Simulation summary

TlBiS2 (R-3m); DFT (r2SCAN); volume per atom 27.3 A^3/atom; vs observed: volume = 26.59 Å³/atom (295 K, diffraction)
Hf2ZrTiO8 (Cmmm); HSEsol; calculated Eg 4.11 eV
MgHgS2 (P-4m2); DFT-PBEsol; frequency of the lowest Γ-point optical mode (negative values denote imaginary frequencies) 52.89 cm-1
ordered CdSe0.5Te0.5 (P3m1); PBE+D3; calculated minimum direct band gap 0.198 eV
jadeite (NaAlSi2O6), -0.75% biaxial strain in the (001) plane; DFT (r2SCAN); E_strain 1.221 meV/atom; mean in-plane stress σ∥ (positive = tensile) -2.267 GPa
Na4FeO3 (Cc), spins alternating (001) planes; DFT (r2SCAN); calculated minimum direct band gap 1.765 eV
Pb2Mn2Te5 (P-3m1); r²SCAN+rVV10; net magnetic moment μ 0.91 μB per atom
Sn2MnO4 (Fmmm); DFT-PBEsol; formation energy from the elements -1.32 eV/atom
AuLiGa2 (Fm-3m); MACE-MPA-0 (machine-learned potential); formation energy from the elements -0.32 eV/atom
Sr3O2S (P-3m1); HSEsol; calculated minimum direct band gap 3.720 eV
W2SSeTe2 (P3m1), -3% biaxial strain in the (0001) plane; HSE06@PBE; calculated Eg 1.01 eV
β-quartz SiO2, +1.5% biaxial strain in the (0001) plane; DFT-PBEsol; E_strain 2.675 meV/atom; mean in-plane stress σ∥ (positive = tensile) 2.119 GPa
Ti2P2As3I3 (Cm), -1.5% uniaxial strain along [010]; DFT-PBE; density of states N(E) averaged over approximately EF ± 0.2 eV 0.387 states/eV per atom
rutile HfO2 (P42/mnm); B3LYP; calculated minimum direct band gap 5.834 eV; vs observed: HfO2 (phase not stated): smallest direct gap = 5.9 eV
GaAl2BAs4 (Cm), +2.4% uniaxial strain along [100]; DFT (r2SCAN); volume per atom 20.7 A^3/atom
AuCu3-type LaPd3; r²SCAN+SOC; single-crystal elastic constant C44 49.95 GPa; ν_VRH 0.322; isotropic aggregate VP 4.221 km/s; transverse wave speed cT in a polycrystalline solid 2.164 km/s; Debye temperature (elastic) 272.7 K
ordered ZrSi0.875Ge0.125 (C2/m); DFT-PBEsol; formation energy from the elements -0.65 eV/atom
Eu4Ag3InAs4 (P-6m2); MACE-MPA-0 (machine-learned potential); Voigt–Reuss–Hill shear modulus 18.20 GPa; Hill-averaged Young's modulus 48.66 GPa; single-crystal elastic constant C11 87.56 GPa; single-crystal elastic constant C12 55.62 GPa; single-crystal elastic constant C13 35.10 GPa; single-crystal elastic constant C33 51.24 GPa
α-Zr; optB88-vdW; density of states N(E) averaged over approximately EF ± 0.2 eV 1.068 states/eV per atom; mean Fermi velocity ⟨vF⟩ 3.316 10⁵ m/s
Zn2SSe (P3m1); GW (G₀W₀@PBEsol); calculated minimum direct band gap 2.231 eV
Sr2HfSnO6 (P4/mmm), at 6 GPa; DFT (LDA); dilatation ΔV/V -3.030 %
HSnPO3, two-dimensional crystal; SCAN; electron affinity χ 1.87 eV
Y3Co6Ga2 (Im-3m); DFT-PBE; formation energy from the elements -0.32 eV/atom
Ta2Nb2WC5 (Imm2); PET-OMat-S (machine-learned potential); volume per atom 11.2 A^3/atom
B2 LaHg; DFT-PBE; density of states N(E) averaged over approximately EF ± 0.2 eV 1.394 states/eV per atom; mean Fermi velocity ⟨vF⟩ 3.478 10⁵ m/s
SnZnO2 (P4mm); PBE+D3(BJ); static dielectric constant κ 13.0
GeSb2Te4 (R-3m), +0.5% biaxial strain in the (0001) plane; DFT-PBEsol; a-axis lattice constant 4.267 angstrom; c 38.60 angstrom; theoretical density 6.764 g cm⁻³; average nearest-neighbour interatomic distance 2.987 angstrom; shortest bond length from Te to its first coordination sphere 2.938 angstrom; distance from tellurium to the furthest atom in its first coordination sphere 3.246 angstrom; vs observed: unstrained GeSb2Te4 (stable, layered, R-3m): a = 4.24, c = 41.125 Å, density = 6.467 g/cm³ (calculated from lattice parameters)
NaAuS2 (I41/amd); PET-MAD-S 1.6 (machine-learned potential) (remark: without LO-TO splitting); ω_max(Γ) 324 cm-1
SrCaTi2O6 (I-42m), +1.6% biaxial strain in the (001) plane; MACE-MPA-0 (machine-learned potential); volume per atom 12.1 A^3/atom
wurtzite InP (P63mc); GW (G₀W₀@LDA); calculated minimum direct band gap 1.013 eV; vs observed: InP (P63mc): band gap = 1.42 eV (nanostructure, 300 K, photoluminescence)
WC-type NbN (P-6m2), +0.5% biaxial strain in the (0001) plane; DFT (r2SCAN); volume per atom 10.9 A^3/atom; vs observed: unstrained NbN (P-6m2): volume = 10.44 Å³/atom (diffraction)
CaCu5 (F-43m); DFT-PBE (remark: doubtful); total DOS at the Fermi energy 0.555 states/eV per atom